First-principles data

Formula, Symmetry, System, Functional, Remark, Density [g/cm³], Mean distance to the nearest neighbour [Å], Lattice constant a [Å], Lattice constant c [Å], Mean distance from Br to its nearest neighbour [Å], Mean distance from Cl to its nearest neighbour [Å], lab value
tetragonal Br2Cl2MnRb2, "I4/mmm, No. 139", superlattice with 1/1 periodicity, PBEsol, not the ground state, 3.598, 2.802, 5.013, 16.77, 2.648, 2.506, "Br2Cl2MnRb2 (I4/mmm): a = 5.073, c = 16.924 Å (X-ray powder diffraction)"